{"formula": "Lu2 O12 Pb2 W2 Zn1", "sg": "#148", "xc": "MACE-MPA-0+D3(BJ) (machine-learned potential)", "min. optical phonon freq. at Γ (imag. as negative) [cm-1]": 46.56}
{"formula": "Ba1 Ca4 Se2 Te3", "sg": "#8", "case": "under biaxial strain of -1.2% in the (010) plane", "xc": "HSE06", "theoretical band gap [eV]": 2.37}
{"formula": "Fe1 Ni2", "sg": "#10", "xc": "EAM (force field)", "volume per atom [A^3/atom]": 10.5}
{"formula": "Al3 Nb1 Ru4", "sg": "#141", "xc": "PET-MAD-S 1.6 (machine-learned potential)", "transverse wave speed cT in a polycrystalline solid [km/s]": 3.650, "Debye temperature ΘD from the average sound velocity [K]": 502.2}
{"formula": "Co5 Ni3", "sg": "#119", "xc": "HSE06", "theoretical band gap [eV]": 0.00}
{"formula": "silicon (Si)", "sg": "#12", "case": "under biaxial strain of +2.4% in the (010) plane", "experiment": "unstrained Si (cubic, Fd-3m): band gap = 1.12 eV (298 K)", "xc": "DD-r2SCANH", "theoretical band gap [eV]": 1.14}
{"formula": "Ni1 Ru7", "sg": "#225", "xc": "r2SCAN", "min. optical phonon freq. at Γ (imag. as negative) [cm-1]": 85.94}
{"formula": "Cr1 Pt6 Tl1", "sg": "#123", "xc": "PBEsol+SOC", "magnetic moment per atom [μ_B/atom]": 0.28}
{"formula": "Cr1 Fe3", "sg": "#166", "xc": "WC", "magnetic moment per atom [μ_B/atom]": 1.36}
{"formula": "Ag3 Sn1", "sg": "#194", "xc": "HSE06", "mean density of states in a window of roughly ±0.2 eV centred on EF [states/eV per atom]": 0.176}
{"formula": "PbSb2O6-type nickel antimonate", "case": "at 4.5 GPa", "experiment": "NiSb2O6 (tetragonal trirutile, P42/mnm): band gap = 3.2 eV (powder, nanostructure, UV-vis absorption)", "xc": "PBEsol", "theoretical band gap [eV]": 0.75}
{"formula": "Ni7 Pd2 Pt2", "sg": "#12", "xc": "EAM (force field)", "Voigt–Reuss–Hill shear modulus [GPa]": 55.03, "E_VRH [GPa]": 149.6, "ν (Hill average)": 0.359, "isotropic aggregate VP [km/s]": 4.468, "transverse wave speed cT in a polycrystalline solid [km/s]": 2.094, "Debye temperature ΘD from the average sound velocity [K]": 304.9}
{"formula": "Cr3Al4Ga4", "sg": "Cm", "xc": "PET-OMat-S (machine-learned potential)", "remark": "without LO-TO splitting", "highest optical phonon frequency at Γ [cm-1]": 370}
{"formula": "C8H7ClO2Ru", "sg": "#2", "case": "(001)-plane biaxial strain: +3%, cell clamped out of plane", "xc": "rVV10", "strain energy per atom [meV atom⁻¹]": 1.252, "half-trace of the in-plane stress tensor (compression negative) [GPa]": 0.518}
{"formula": "S4 Se2 V2 W1", "sg": "#156", "xc": "r2SCAN+D3(BJ)", "formation energy [eV per atom]": -0.92}
{"formula": "In1 Mg1 Sb1 Sn1", "sg": "#99", "case": "uniaxial strain ε = +1.5% along [001]", "xc": "PET-MAD-S 1.6 (machine-learned potential)", "volume per atom [A^3/atom]": 25.6}
{"formula": "Ga2 Zr3", "sg": "#127", "xc": "HSE06", "theoretical band gap [eV]": 0.00}
{"formula": "Rb1 Rh1 S2", "sg": "#166", "xc": "r2SCAN", "Voigt–Reuss–Hill shear modulus [GPa]": 39.35, "E_VRH [GPa]": 99.71, "C11 [GPa]": 149.8, "C12 [GPa]": 44.33, "C13 [GPa]": 41.97}
{"formula": "As1 Bi2 Ru6 Sb1 Ti4", "sg": "#8", "xc": "r2SCAN", "lattice parameter a [angstrom]": 14.29, "cell length b [angstrom]": 4.410, "c-axis length [angstrom]": 7.646, "crystal density [g/cm³]": 9.891, "avg. NN distance rNN [angstrom]": 2.576, "β angle of the conventional unit cell [deg]": 100.3}
{"formula": "C26H18N4Ni", "sg": "Cmc21", "xc": "LDA", "theoretical band gap [eV]": 1.25}
{"formula": "Al1 V3 W2", "sg": "#123", "xc": "AM05", "mean density of states in a window of roughly ±0.2 eV centred on EF [states/eV per atom]": 0.755}
{"formula": "proustite (silver thioarsenite)", "xc": "r2SCAN", "direction-averaged hole mass mh (harmonic mean) [m₀]": 0.548}
{"formula": "Fe5 Ga2 Si1", "sg": "#139", "case": "under biaxial strain of +0.75% in the (001) plane", "xc": "PBEsol", "volume per atom [A^3/atom]": 11.0}
{"formula": "Co1 Mn1 Nb1 Si2", "sg": "#119", "xc": "PBEsol", "remark": "not the ground state", "min. optical phonon freq. at Γ (imag. as negative) [cm-1]": 144.8}
{"formula": "Cd1 La1 P1 S1", "sg": "#166", "xc": "PBEsol", "formation energy [eV per atom]": -1.19}
{"formula": "Ge5 Te6", "sg": "#166", "case": "under biaxial strain of +1% in the (0001) plane", "xc": "rev-vdW-DF2", "volume per atom [A^3/atom]": 27.4}
{"formula": "Mn1 Pd6 Sc1", "sg": "#123", "xc": "PBEsol", "mean density of states in a window of roughly ±0.2 eV centred on EF [states/eV per atom]": 0.868, "spin polarization around the Fermi energy [%]": 1.29, "maximum site-projected spin moment [μ_B]": 3.806, "magnetocrystalline anisotropy per atom (positive favours an easy axis over an easy plane) [meV atom⁻¹]": -0.009, "uniaxial magnetocrystalline anisotropy constant Ku (positive for easy axis) [MJ/m³]": -0.102, "local orbital moment on the most magnetic species [μ_B]": 0.009}
{"formula": "Fe1 Ni2 Pt3", "sg": "#2", "case": "C2/m site ordering", "xc": "PBEsol", "magnetic moment per atom [μ_B/atom]": 0.89}
{"formula": "Mg1 Rh1 Sc2", "sg": "#123", "xc": "HSE06", "remark": "without LO-TO splitting", "highest optical phonon frequency at Γ [cm-1]": 251}
{"formula": "O3 Pd5 S5", "sg": "#8", "xc": "PBEsol", "volume per atom [A^3/atom]": 16.1}
{"formula": "Mg1 Na2 S4 Si1", "sg": "#121", "case": "using the Na2MgGeS4 cell parameters", "xc": "TASK", "direction-averaged hole mass mh (harmonic mean) [m₀]": 1.036}
{"formula": "At2 Cl1 La1", "sg": "#160", "xc": "rev-vdW-DF2", "volume per atom [A^3/atom]": 39.0}